Sn (P63/mmc)
functional: GGA-PBEsol
elastic constant C33: 82.91 GPa
elastic constant C44: 19.16 GPa
Poisson's ratio (Hill average): 0.275
Vickers hardness (empirical estimate): 3.383 GPa
longitudinal speed of sound in a polycrystal: 3.572 km/s
transverse speed of sound in a polycrystal: 1.990 km/s
lab value: Sn (I41/amd): Poisson's ratio 0.34 (polycrystal, rolled), longitudinal speed of sound 3380 m/s (293 K), transverse speed of sound 1.67 km/s (polycrystal, 295 K); Sn (bct, I41/amd): Vickers hardness 5 kgf/mm², or 0.049 GPa (annealed)

hexagonal CdTe
functional: r²SCAN
elastic constant C33: 69.45 GPa
elastic constant C44: 11.53 GPa
Poisson's ratio (Hill average): 0.347
longitudinal speed of sound in a polycrystal: 3.214 km/s
transverse speed of sound in a polycrystal: 1.556 km/s
elastic Debye temperature: 158.7 K
lab value: CdTe (zincblende, F-43m): Poisson's ratio 0.41, longitudinal speed of sound 3.4 km/s (300 K), transverse speed of sound 1.7 km/s (300 K), Debye temperature 160 K (calorimetric, low-temperature limit)

wurtzite InP (P63mc, hexagonal)
functional: LDA
elastic constant C33: 140.5 GPa
elastic constant C44: 27.98 GPa
Poisson's ratio (Hill average): 0.296
Vickers hardness (empirical estimate): 5.126 GPa
longitudinal speed of sound in a polycrystal: 4.879 km/s
transverse speed of sound in a polycrystal: 2.627 km/s
lab value: InP (F-43m): Poisson's ratio 0.292 (isotropic average of measured elastic constants), Knoop hardness 5.4 GPa; InP (zincblende, F-43m): longitudinal speed of sound 5.13 km/s (300 K), transverse speed of sound 3.1 km/s (300 K)

tetragonal Ga3P2Sb (I-4m2, tetragonal)
functional: GGA-PBE
elastic constant C33: 103.0 GPa
elastic constant C44: 48.52 GPa
Poisson's ratio (Hill average): 0.244
Vickers hardness (empirical estimate): 6.052 GPa
longitudinal speed of sound in a polycrystal: 5.105 km/s
transverse speed of sound in a polycrystal: 2.970 km/s

trigonal ordered CuIn0.5Al0.5O2 (P-3m1, trigonal)
functional: r2SCAN+D3(BJ)
elastic constant C33: 479.3 GPa
elastic constant C44: 26.17 GPa
Poisson's ratio (Hill average): 0.353
longitudinal speed of sound in a polycrystal: 6.234 km/s
transverse speed of sound in a polycrystal: 2.970 km/s
elastic Debye temperature: 439.1 K

tetragonal ordered Cd0.5Hg0.5Te (P-4m2, tetragonal)
functional: PBE+D3
elastic constant C33: 64.23 GPa
elastic constant C44: 20.21 GPa
Poisson's ratio (Hill average): 0.371
longitudinal speed of sound in a polycrystal: 3.202 km/s
transverse speed of sound in a polycrystal: 1.449 km/s
elastic Debye temperature: 149.7 K

trigonal ordered CuGa0.5Al0.5O2 (P-3m1, trigonal)
functional: GGA-PBEsol
elastic constant C33: 539.1 GPa
elastic constant C44: 33.55 GPa

Cd2ZnSe3 (P3m1)
functional: GGA-PBEsol
elastic constant C33: 95.97 GPa
elastic constant C44: 15.79 GPa
Poisson's ratio (Hill average): 0.352
longitudinal speed of sound in a polycrystal: 3.779 km/s
transverse speed of sound in a polycrystal: 1.805 km/s
elastic Debye temperature: 203.4 K